Y4O5 [C2]
functional: r2SCAN+rVV10
volume: 16.7 A^3/atom

Cu24Fe2O15 [C2]
functional: r2SCAN+U
volume: 13.2 A^3/atom

Ti2RuSi [P31m]
functional: r2SCAN
volume: 14.7 A^3/atom

Sr3La2As4 [Pnma]
functional: r2SCAN
volume: 32.1 A^3/atom

Zn3MoO5 [P3]
functional: r2SCAN
volume: 11.6 A^3/atom

Nb5N2 [P2_1]
functional: r2SCAN
volume: 14.2 A^3/atom

MnWO4(SeO3) [P-1]
functional: r2SCAN+U+rVV10
volume: 11.8 A^3/atom

YMo2N3 [P-31m]
functional: r2SCAN
volume: 12.2 A^3/atom

AlCr2TiN4 [P3m1]
functional: r2SCAN
volume: 9.4 A^3/atom

ZnSbCl7 [R3m]
functional: r2SCAN+rVV10
volume: 28.5 A^3/atom

Rb3NaFe12O20 [F23]
functional: r2SCAN+U
volume: 15.9 A^3/atom

hohmannite (Fe2O(SO4)2·8H2O)
functional: r2SCAN+U+rVV10
volume: 8.9 A^3/atom
expt.: volume = 9.30 Å³/atom (diffraction)

AgMnSbO4F2 [Immm]
functional: r2SCAN+U+rVV10
volume: 15.6 A^3/atom

InRuO3 [Cmcm]
functional: r2SCAN
volume: 10.8 A^3/atom

Li4HfF8 [Pnma]
functional: r2SCAN
volume: 9.8 A^3/atom

MgZrWN4 [Pnma], nonmagnetic calculation
functional: r2SCAN
volume: 13.3 A^3/atom